VPbO2 (R-3m), +2% uniaxial strain along [11-20], other dimensions held by LDA => average DOS within approximately ±0.2 eV of the Fermi level 0.965 states/eV per atom, average Fermi velocity 2.193 10⁵ m/s, DOS spin polarization near EF 90.24 %, highest spin moment of any atom 1.687 Bohr magnetons
RbAuC2 (P4/mmm), -1.5% uniaxial strain along [001] by TPSS => computed band-gap energy 2.04 eV
orthorhombic ZnSi (Pnma) by PBEsol => V/N 16.1 A^3/atom
hexagonal AlB₂ (aluminium diboride) (P6/mmm) by LDA (remark: without LO-TO splitting) => top zone-centre optical mode 1003 cm-1 [experiment: highest zone-centre phonon 980 cm⁻¹ (hexagonal AlB2-type, Raman scattering)]
Sr4Se3S (Pm-3m) by PBEsol => formation energy -2.09 eV atom⁻¹
tetragonal AlP (aluminum monophosphide) (P4₂/mnm), uniaxially strained by +3% along [001] by PET-OMAD-S (machine-learned potential) => average lattice thermal conductivity at 300 K 38.18 W m⁻¹ K⁻¹, lattice thermal conductivity perpendicular to the c axis at 300 K 32.24 W m⁻¹ K⁻¹, c-axis phonon thermal conductivity κph at T = 300 K 50.07 W m⁻¹ K⁻¹, isotropic average of the lattice thermal conductivity tensor at 300 K in the absence of isotopic disorder 38.18 W m⁻¹ K⁻¹ [experiment: unstrained AlP (cubic, F-43m): thermal conductivity 92 W/(m K); unstrained AlP (sphalerite, F-43m): thermal conductivity 92 W/(m K) (300 K); unstrained AlP (zincblende, F-43m): thermal conductivity 0.9 W/(cm K)]
orthorhombic NbZrTi₂N₄ (Pmm2), lattice fixed to that of HfZrTi₂N₄ by HSE06 => computed band-gap energy 0.00 eV
triclinic AuGaTe₂ (P1) by rVV10 => V/N 30.5 A^3/atom